DFT results

Crystal, Space group, System, Theory, Remark, Result, measured
Sc5Mg12Al, P31m, -, DFT (r2SCAN), the magnetic order is undecided, net magnetic moment μ 0.00 μB/atom, -
NiIr2, Immm, "(011) surface, no spin", DFT (r2SCAN), -, electron work function 5.02 eV, -
VMnFeSi, F-43m, -, DFT (r2SCAN), -, net magnetic moment μ 0.00 μB/atom, -
CoRuAlSi, P4mm, (110) surface, "RPA, on RPBE's structures", -, RPA adsorption energy of H -0.50 eV, -
ThP2O7, Cmcm, (010) surface, DFT (r2SCAN), -, surface energy per unit area 0.51 J m⁻², -
CuBe2GaTe4, "I-4, No. 82", -, hybrid DFT (HSE06), -, heat of formation -0.45 eV per atom, -
Zr5Ge4, "P6_3/mcm, No. 193", -, DFT (LDA), -, mass per unit volume 7.61 g/cm^3; energy above the convex hull of competing phases 26 meV per atom; D(E_F) 0.43 per eV per atom, -
ScPtAl, "Imma, No. 74", -, "r2SCAN, from the Fermi surface", -, average plasma frequency 4.51 eV, -
Cs2Sb3As3Te, "P-1, No. 2", -, r2SCAN+rVV10, -, area-averaged γ of the equilibrium crystal shape (ECS) 0.19 J m⁻²; surface area fraction of the dominant form on the equilibrium crystal shape 22 %; particle flatness (Wulff model) 1.16; elongation of the equilibrium crystal shape 1.04; sphericity (Wulff construction) 0.93; 5 nm particle formation energy -0.285 eV per atom, -
SrCaGaTaO6, "Pc, No. 7", -, hybrid DFT (HSE06), -, computed minimum direct energy gap 6.04 eV; computed E_gap with SO coupling 5.90 eV, -
Mg2SnS4, "P4_122, No. 91", -, r2SCAN+rVV10, -, atomic volume 21.3 Å³/atom, -
gadolinium orthoborate, "Pnma, No. 62", -, DFT (r2SCAN), the magnetic order is undecided, net magnetic moment μ 0.00 μB/atom, "GdBO3 (C2/c): saturation moment per atom 1.32 μB (powder, 2 K, magnetisation saturated in 9 T)"